formula, space group, functional, result, expt.
RbMgCd3Sb3, Pmm2, HSE06, "calculated Eg^dir 0.49 eV; bandgap calculated with spin–orbit coupling (SOC) 0.30 eV; calculated direct gap Eg,dir with spin-orbit coupling included 0.30 eV", -
CaMgBiI, R-3m, HSE06, "calculated Eg^dir 2.13 eV; bandgap calculated with spin–orbit coupling (SOC) 1.27 eV; calculated direct gap Eg,dir with spin-orbit coupling included 1.53 eV", -
KCuVCl6, C2, HSE06, calculated Eg^dir 2.52 eV, -
Cs3PdBr5, P4/mbm, HSE06, calculated Eg^dir 2.94 eV; bandgap calculated with spin–orbit coupling (SOC) 2.80 eV, -
Fr2NaScF6, Fm-3m, r2SCAN, "calculated Eg^dir 7.51 eV; bandgap calculated with spin–orbit coupling (SOC) 7.05 eV; calculated direct gap Eg,dir with spin-orbit coupling included 7.05 eV", -
AgZn2AlS4, I-42m, HSE06, calculated Eg^dir 3.09 eV; bandgap calculated with spin–orbit coupling (SOC) 3.09 eV, -
RbLaSiTe4, P21/m, HSE06, "calculated Eg^dir 1.77 eV; bandgap calculated with spin–orbit coupling (SOC) 1.44 eV; calculated direct gap Eg,dir with spin-orbit coupling included 1.60 eV", -
LiH2AsO4, Pna21, HSE06, calculated Eg^dir 6.30 eV; bandgap calculated with spin–orbit coupling (SOC) 6.30 eV, -
Zr2ON2, P1, HSE06, calculated Eg^dir 2.87 eV; bandgap calculated with spin–orbit coupling (SOC) 2.78 eV, -
BiAl2Te4, P4/nnc, r2SCAN+rVV10, calculated Eg^dir 1.98 eV; bandgap calculated with spin–orbit coupling (SOC) 1.08 eV, -
RbAgPuSe3, Cmcm, r2SCAN+rVV10, calculated Eg^dir 0.45 eV; bandgap calculated with spin–orbit coupling (SOC) 0.20 eV, -
KYRuH6, F-43m, r2SCAN, calculated Eg^dir 2.71 eV, -
RaSn(BO3)2, R-3, HSE06, "calculated Eg^dir 5.66 eV; bandgap calculated with spin–orbit coupling (SOC) 5.48 eV; calculated direct gap Eg,dir with spin-orbit coupling included 5.64 eV", -
Pb2US4Br, C2/m, HSE06, calculated Eg^dir 1.76 eV, -
NaCuHfS3, Cmcm, HSE06, "calculated Eg^dir 1.61 eV; bandgap calculated with spin–orbit coupling (SOC) 1.58 eV; calculated direct gap Eg,dir with spin-orbit coupling included 1.61 eV", "NaCuHfS3 (Pnma): band gap 1.5 eV (powder, diffuse reflectance)"
Ag2ZnGeTe4, I-42m, HSE06, "calculated Eg^dir 0.34 eV; bandgap calculated with spin–orbit coupling (SOC) 0.09 eV; calculated direct gap Eg,dir with spin-orbit coupling included 0.09 eV", -